Crystal; Symmetry; Case; measured; Method; Remark; Result
CaSnC2O6; No. 148; -; -; SevenNet-l3i5 (machine-learned potential); -; atomic volume 14 Å3/atom
B2 RuAl; Pm-3m; +1.6% biaxial strain in the (110) plane, other dimensions held; unstrained RuAl (Pm-3m): band gap 0 eV (metallic, no gap); HSE06; -; calculated energy gap 0.0 eV
TbSF; No. 129; -; -; MS-B86bl; -; magnetization M 2.0 Bohr magnetons per atom
Ti5Zn2Al; No. 139; -; -; HSE06; -; atomic volume 16 Å3/atom
Sc8Pt4Cu2ZnCd; P2/m; -0.8% biaxial strain in the (001) plane; -; r2SCAN; -; "unit cell dimension a 8.008 Å; b-axis length 4.632 Å; c 8.130 Å; mass density 8.415 g/cm3; ⟨dNN⟩ 2.793 Å; distance from platinum to the closest atom in its first coordination shell 2.776 Å"
Pd2CuPb; Pmmn; -; -; PET-OMat-S (machine-learned potential); -; elastic-constant Debye temperature TD 163.6 K
Zn3SiGe2C3S3; No. 157; P31m ordering, 33% unlike pairs; -; PET-OMat-S (machine-learned potential); -; atomic volume 15 Å3/atom
fcc Ar; Fm-3m; +1.6% biaxial strain in the (111) plane; unstrained Ar (solid, Fm-3m): electron mass 0.45 m_e (from Wannier series of CH3I impurity, impurity exciton spectra); rVV10; -; average electron effective mass 0.54 m₀
Y3Pd2In3; No. 189; -; -; r2SCAN+D3(BJ); -; electronic DOS in a window of about ±0.2 eV centered on the Fermi energy 0.530 states/eV per atom
Ni4Cu2InGa; I4/mmm; -; -; r2SCAN; -; atomic volume 12 Å3/atom
Cs2RbSbF6; No. 225; -; -; PBEsol; -; "strong-absorption onset (α = 10 μm⁻¹) 4.005 eV; reflectivity at 589 nm 6.900 %; RI at 589 nm 1.712; extinction coefficient at 589 nm 0.000; RI at 193 nm 1.748; extinction coefficient at 193 nm 0.019"
NaAlSiO4; C2; -; NaAlSiO4 (phase not stated): formation enthalpy -2092.8 kJ/mol (298 K); r2SCAN; -; enthalpy of formation -3.0 eV per atom
C11b Cr2Al; I4/mmm; +1% uniaxial strain along [001]; -; PBEsol; -; "electronic DOS in a window of about ±0.2 eV centered on the Fermi energy 0.863 states/eV per atom; mean Fermi velocity ⟨vF⟩ 2.728 10⁵ m/s; strain-induced change in total energy 0.877 meV atom⁻¹; stress along the uniaxial loading direction (positive for tension) 2.341 GPa"
CuWS4; No. 13; under 2 GPa; -; r2SCAN; -; electronic DOS in a window of about ±0.4 eV centered on the Fermi energy 0.469 states/eV per atom
Li2CaAg2Sb2; No. 166; with the lattice vectors of Li2CaAg2As2; -; WC; -; electronic DOS in a window of about ±0.2 eV centered on the Fermi energy 0.157 states/eV per atom
xenon difluoride (XeF2); No. 139; -; formation enthalpy -164 kJ/mol (solid, 298 K); SevenNet-0+D3(BJ) (machine-learned potential); -; enthalpy of formation -0.5 eV per atom
Mg3PdGa2Al3; No. 189; -; -; HSE06; -; softest optical mode frequency at q = 0 (negative if unstable) 114.9 1/cm
ordered Hg0.2Zn0.8S0.6Se0.4; No. 44; +2.4% equibiaxial strain in (100); -; PBEsol; -; calculated energy gap 0.7 eV
RbZn2I5; No. 5; -; -; HSE06; -; "calculated smallest direct gap 4.058 eV; directional harmonic mean hole mass ⟨1/mh*⟩⁻¹ 1.051 m₀"
LaFCl2; No. 160; -; -; HSE06+D3; doubtful: two programs disagree under rev-vdW-DF2; calculated smallest direct gap 6.196 eV
TiZr5N5; No. 12; -; -; PBEsol; -; electronic DOS in a window of about ±0.4 eV centered on the Fermi energy 0.413 states/eV per atom
LaCuGe; No. 187; -0.75% equibiaxial strain in (0001); -; PBEsol; -; atomic volume 21 Å3/atom
SrMgZnSi2; No. 119; -; -; PBEsol; -; electronic DOS in a window of about ±0.4 eV centered on the Fermi energy 0.297 states/eV per atom
B5AlN4As2; No. 146; -; -; r2SCAN0; -; "calculated smallest direct gap 3.860 eV; median energy of optical excitations 8.921 eV"
Hf2TiSiO8; No. 10; under 6 GPa; -; PBEsol; -; directional harmonic mean hole mass ⟨1/mh*⟩⁻¹ 1.816 m₀
gadolinium cuprate (Gd2CuO4); No. 139; -; volume 12.85 Å³/atom (diffraction); MACE-MPA-0 (machine-learned potential); -; atomic volume 13 Å3/atom
Ca2MnI6; No. 162; under 1 GPa; -; PBEsol+DMFT; -; calculated energy gap 4.0 eV
ScCu4As2; P42/mnm; -; -; optPBE-vdW; -; enthalpy of formation -0.3 eV per atom
ZrPtPb; No. 216; -; -; PET-OMAD-S (machine-learned potential); -; incompressibility 130 GPa
CuAl3P2Se2; No. 115; -; -; HSE06; -; "calculated smallest direct gap 1.927 eV; VRH shear modulus G 38.28 GPa; E_Hill 98.67 GPa; single-crystal elastic constant C11 142.7 GPa; single-crystal elastic constant C12 34.74 GPa; single-crystal elastic constant C13 59.50 GPa"
Ba2AuN; No. 63; -; -; MACE-MPA-0 (machine-learned potential); -; enthalpy of formation -0.5 eV per atom
In4BiSe3; No. 139; -; -; PBEsol; -; electronic DOS in a window of about ±0.2 eV centered on the Fermi energy 0.367 states/eV per atom